First-principles data

Calculations on lithium hafnate (Li2HfO3) in Immm, no. 71 with HSE06@PBE yield a calculated electronic band gap of 5.91 eV.
Calculations on GaAl2AsSb2 in Pm, no. 6 (sheared by +2.25% between the [010] and [100] axes) with PET-OMat-S (machine-learned potential) yield a strain energy E_s of 1.815 meV atom⁻¹ and a stress in shear of 0.912 GPa.
Calculations on elpasolite Cs2NaBiF6 in Fm-3m, no. 225 with PBE yield a shear modulus (VRH average) of 15.61 GPa, a modulus of elasticity (Hill average) of 39.91 GPa, an elastic constant C11 of 50.45 GPa, an elastic constant C12 of 19.70 GPa and an elastic constant C44 of 15.78 GPa.
In experiments on InNbO4 (P2/c), the volume is 11.96 Å³/atom (diffraction). With PET-OMat-S+D3(BJ) (machine-learned potential), we obtain for wolframite-type indium niobate an average volume per atom of 12.4 Å3/atom.
Calculations on tetragonal diplatinum silicide with RPBE yield a DOS within ~0.2 eV of E_F of 0.255 states/eV per atom and a mean carrier speed at the Fermi energy of 10.38 10⁵ m/s.
Calculations on HfTiNi2Sn2 in Pmn21, no. 31 (+4.5% (100) biaxial strain, out-of-plane dimension fixed) with HSE03 yield a calculated electronic band gap of 0.24 eV.
Calculations on Ga2SeS in P-6m2, no. 187 with LDA yield an average volume per atom of 22.3 Å3/atom.
With LDA, we obtain for AlBN2 in Cm, no. 8 (ε_biax = -1.6% in the (100) plane) an average volume per atom of 8.6 Å3/atom.
With PET-OMat-S (machine-learned potential), we obtain for MnAs4 in P-1, no. 2 a bulk modulus B of 90 GPa.
With PBEsol, we obtain for Pt4S3Se3Te2 in Pm (-1.6% uniaxial strain along [010]) a DOS within ~0.4 eV of E_F of 0.243 states/eV per atom, a strain energy E_s of 2.008 meV atom⁻¹ and a uniaxial stress (tension positive) of -1.923 GPa.
In the lab, NbP (I41md) at ambient pressure shows a band gap of 0 eV (a metal, no gap). Calculations on NbP in I41md (at 6 GPa) with HSE06 (remark: doubtful: the step to a band edge, which was taken from another method's bands, may not hold here) yield a calculated electronic band gap of 0.00 eV.
Calculations on Fe3CoMnNi in P4mm, no. 99 (sheared by +2.4% between the [001] and [110] axes) with optB88-vdW (remark: doubtful) yield a DOS within ~0.2 eV of E_F of 1.229 states/eV per atom, a spin polarization near the Fermi level of 14.54 % and a maximum local spin moment of 2.118 μB.
Calculations on SnSi4C5 in P3m1, no. 156 with r2SCAN yield a CBM effective mass of 0.36 m_e.
With PW91, we obtain for HfZr3N4 in P-3m1, no. 164 (12% unlike-species pairs, P-3m1 ordering) (remark: doubtful: it includes the strain energy of another functional's geometry) a heat of formation of -1.75 eV atom⁻¹.
Calculations on germanium (Ge) in P43212, no. 96 (uniaxially strained by -0.75% along [110]) with MACE-MPA-0 (machine-learned potential) yield a strain energy E_s of 0.339 meV atom⁻¹ and a uniaxial stress (tension positive) of -0.653 GPa.
With PBE, we obtain for InGa2AlO6 in R3, no. 146 (ε_biax = -2.4% in the (0001) plane) (remark: doubtful) a harmonic mean of the directional hole effective masses of 3.016 m_e.